{"compound": "YGG garnet", "method": "vdW-DF3-opt2", "E_form [eV/atom]": -2.74}
{"compound": "B2Co3Y", "space_group": "P6/mmm", "method": "revPBE+D3", "E_form [eV/atom]": -0.56}
{"compound": "CrB-type nickel monoboride", "method": "vdW-DF-cx", "E_form [eV/atom]": -0.27, "experimental value": "formation enthalpy -46.4 kJ/mol (orthorhombic, 298 K)"}
{"compound": "full-Heusler MnNi2Sn", "method": "r2SCAN, corrected for spin-orbit coupling", "E_form [eV/atom]": -0.24, "experimental value": "formation enthalpy -119 kJ/mol, or -0.308 eV per atom (give or take 0.03, by high-temperature direct reaction calorimetry)"}
{"compound": "ε-FeSi", "space_group": "P213", "method": "revPBE+D3", "E_form [eV/atom]": -0.73, "experimental value": "formation enthalpy -78.659 kJ/mol (298 K)"}
{"compound": "half-Heusler NiSbTi", "method": "vdW-DF2", "E_form [eV/atom]": -0.33}
{"compound": "ZrS3 (zirconium trisulphide)", "space_group": "P21/m", "method": "r2SCAN0", "E_form [eV/atom]": -1.50, "experimental value": "formation enthalpy -619.8 kJ/mol (powder, assessed value from Chemical Thermodynamics of Zirconium)"}
{"compound": "CsCl-type CsI", "space_group": "Pm-3m", "method": "GGA-PBE", "E_form [eV/atom]": -1.54, "experimental value": "formation enthalpy -342 kJ/mol, or -1.77 eV/atom (298 K)"}
{"compound": "GaS9SbTb4", "space_group": "Aea2", "method": "revPBE+D3", "E_form [eV/atom]": -1.70}
{"compound": "Nb3Se5Cl7", "space_group": "P21/m", "method": "GGA-PBE", "remark": "it relaxed far from the starting structure", "E_form [eV/atom]": -1.04}
{"compound": "TmNi2B2C (thulium nickel borocarbide)", "space_group": "I4/mmm", "method": "optB88-vdW", "E_form [eV/atom]": -0.56}
{"compound": "B2 CoTi", "method": "PET-OMat (a learned potential that was trained on PBE), at its own relaxed structure and not DFT's", "E_form [eV/atom]": -0.40, "experimental value": "formation enthalpy -82.6 kJ/mol (298 K, direct synthesis calorimetry)"}
{"compound": "rock-salt stannous telluride", "space_group": "Fm-3m", "method": "PET-OMat (a learned potential that was trained on PBE), at its own relaxed structure and not DFT's", "E_form [eV/atom]": -0.30, "experimental value": "formation enthalpy -60.67 kJ/mol (298 K, mass spectrometry of the vapour)"}
{"compound": "Ca4Al6WO16", "space_group": "I-43m", "method": "MS2", "E_form [eV/atom]": -3.00}
{"compound": "MgCr2O4", "space_group": "Cmcm", "method": "revPBE+D3", "E_form [eV/atom]": -2.10, "experimental value": "MgCr2O4 (Fd-3m): formation enthalpy -1782.7 kJ/mol (298 K)"}
{"compound": "Na2OSb2Ti2", "space_group": "I4/mmm", "method": "LAK", "E_form [eV/atom]": -1.17}
{"compound": "antifluorite dipotassium monoxide", "method": "revPBE", "E_form [eV/atom]": -0.89, "experimental value": "formation enthalpy -361.5 kJ/mol (298 K)"}
{"compound": "α-spodumene (AlLiO6Si2)", "method": "r2SCAN+D4", "E_form [eV/atom]": -3.07, "experimental value": "formation enthalpy -730.1 kcal/mol (α spodumene, 298 K)"}
{"compound": "zircon-type ZrSiO4", "method": "B3LYP", "E_form [eV/atom]": -3.41, "experimental value": "formation enthalpy -2033.4 kJ/mol (zircon, 298 K)"}
{"compound": "NiCO3", "space_group": "R-3c", "method": "MS2", "E_form [eV/atom]": -1.31, "experimental value": "formation enthalpy -680 kJ/mol (298 K)"}
{"compound": "GaKSe4Sn", "space_group": "I222", "method": "optB86b-vdW", "E_form [eV/atom]": -0.69}
{"compound": "L12 IrMn3", "space_group": "Pm-3m", "method": "optB88-vdW", "E_form [eV/atom]": -0.21}
{"compound": "Ba2O8V2Zn", "space_group": "P21/c", "method": "r²SCAN", "E_form [eV/atom]": -2.85}
{"compound": "melilite-type Ca2O7Si2Zn", "method": "r2SCAN+rVV10", "E_form [eV/atom]": -3.04}
{"compound": "Ni3S4 (trinickel tetrasulfide)", "space_group": "Fd-3m", "method": "revPBE", "E_form [eV/atom]": -0.30, "experimental value": "formation enthalpy -301.2 kJ/mol, or -0.446 eV/atom (298 K)"}
{"compound": "Al20LaV2", "space_group": "Fd-3m", "method": "r2SCANh", "E_form [eV/atom]": -0.24}
{"compound": "tetragonal tin(II) oxide", "method": "rVV10", "E_form [eV/atom]": -1.44, "experimental value": "formation enthalpy -68.4 kcal/mol (single crystal, 298 K)"}
{"compound": "Fe2Ge3", "space_group": "P-4c2", "method": "optB88-vdW", "E_form [eV/atom]": -0.09}
{"compound": "O18Pb2Se5V3", "space_group": "Pnma", "method": "r2SCAN, corrected for spin-orbit coupling", "E_form [eV/atom]": -1.47}
{"compound": "NaH3Se2O6", "space_group": "P21/c", "method": "optB86b-vdW", "E_form [eV/atom]": -1.09, "experimental value": "formation enthalpy -1316.6 kJ/mol (single crystal, 298.15 K, solution/reaction calorimetry)"}
{"compound": "Ba2V2Te2O11", "space_group": "P21/m", "method": "HSE06, corrected for spin-orbit coupling", "E_form [eV/atom]": -2.20}
{"compound": "half-Heusler CoSbZr", "space_group": "F-43m", "method": "vdW-DF2", "E_form [eV/atom]": -0.59}